Task: estimate the r2SCAN+rVV10 result for Rb2Cu2USe4 (rubidium copper uranium selenide) (C2/m).
Answer: volume 25.9 Å³/atom

Q: What does r2SCAN+rVV10 give for Sr4GeTeI2 (P2/m)?
A: The volume is 38.0 Å³/atom.

Task: estimate the r2SCAN+rVV10 result for CsPdPaTe3 (cesium palladium protactinium telluride) (P21/m).
Answer: volume 35.3 Å³/atom

Task: estimate the r2SCAN result for Mg3Al7Si4O22 (Amm2).
Answer: volume 10.3 Å³/atom

Task: estimate the r2SCAN result for SrFe5As3 (Cmcm).
Answer: volume 16.6 Å³/atom

Q: What does r2SCAN give for Ba4PbO5 (barium lead oxide) (I4)?
A: The volume is 20.6 Å³/atom.

Q: What does r2SCAN give for YbCd4O(BO3)3 (Cm)?
A: The volume is 11.8 Å³/atom.
In the lab, it shows a volume of 11.80 Å³/atom (293 K, diffraction).

Task: estimate the r2SCAN+rVV10 result for Ca2Ge2Bi (P4/mbm).
Answer: volume 25.4 Å³/atom